DFT results

1. orthorhombic TiTaN2 in #44: WC D(E) averaged from about 0.2 eV below to about 0.2 eV above EF 0.668 states/eV per atom, mean Fermi velocity ⟨vF⟩ 2.464 10⁵ m/s
2. trigonal diniobium carbide (Nb2C) in #164, +1% (0001) biaxial strain, out-of-plane dimension fixed: DFT-PBEsol D(E) averaged from about 0.2 eV below to about 0.2 eV above EF 0.496 states/eV per atom, E_strained − E_unstrained 4.800 meV atom⁻¹, ⟨σ∥⟩ (tension positive) 5.469 GPa
3. CuAu-ordered In0.5Ga0.5P in #115, (001) biaxial strain, ε = -1.5%: PET-OMat-S (machine-learned potential) E_strained − E_unstrained 3.352 meV atom⁻¹, ⟨σ∥⟩ (tension positive) -1.579 GPa
4. monoclinic ordered Si1.5Ge3.5C in #8: DFT-r2SCAN mean Si-site bond distance (CN = 4) 2.281 Å
5. IrSb3 in Im-3, -0.8% uniaxial strain along [111]: DFT-PBEsol E_strained − E_unstrained 0.708 meV atom⁻¹, uniaxial stress σ (positive in tension) -1.143 GPa
6. monoclinic ordered Si0.1Ge0.9 in #8: PET-OMAD-S (machine-learned potential) minimum optical phonon frequency ω_min at the Γ point (imaginary modes negative) 69.62 cm-1
7. rhombohedral ordered LiTa0.5Nb0.5O3 in #148, pressure: 6 GPa: DFT-PBEsol harmonic average of the effective mass of holes over crystal directions 1.596 mₑ
8. monoclinic Ti5C2N3 in #12, (001) biaxial strain, ε = +1.5%: GFN1-xTB (tight binding) E_strained − E_unstrained 6.005 meV atom⁻¹, ⟨σ∥⟩ (tension positive) 6.336 GPa
9. Ta3Re7 in P3m1: TPSS (remark: doubtful: the average over energy may be far from the value at the Fermi level itself, and can even change the other way) D(E) averaged from about 0.2 eV below to about 0.2 eV above EF 0.904 states/eV per atom
10. Mg4SnGeSi2N8 in P1, -2% uniaxial strain along [001]: DFT-PBEsol harmonic average of the effective mass of holes over crystal directions 1.701 mₑ, E_strained − E_unstrained 2.822 meV atom⁻¹, uniaxial stress σ (positive in tension) -3.885 GPa
11. trigonal ordered ZnS0.5Te0.5 in #156: Stillinger-Weber (force field) V/N 24.3 Å^3/atom
12. hexagonal manganese telluride (MnTe) in #194, +2% strain along the [11-20] axis, no transverse cell relaxation: DFT-PBEsol (remark: not the ground state; doubtful) D(E) averaged from about 0.2 eV below to about 0.2 eV above EF 0.973 states/eV per atom, spin polarization around the Fermi energy -34.01 %
13. tetragonal Fe5B2Si in #140, (001) biaxial strain, ε = -2.4%: DFT (LDA) calculated VBM–CBM gap 0.00 eV; vs lab value: unstrained Fe5B2Si (I4/mcm): band gap = 0 eV (metallic, no gap)
14. monoclinic In8N7As in #8, (100) biaxial strain, ε = +2%: PET-MAD-S 1.6 (machine-learned potential) V/N 17.2 Å^3/atom
15. FeCuCl4, 2D form, under an in-plane biaxial strain of +0.5%: DFT-PBEsol electron work function 6.12 eV
16. HfZr3O8 in Pmmm: DFT-PBE V/N 11.1 Å^3/atom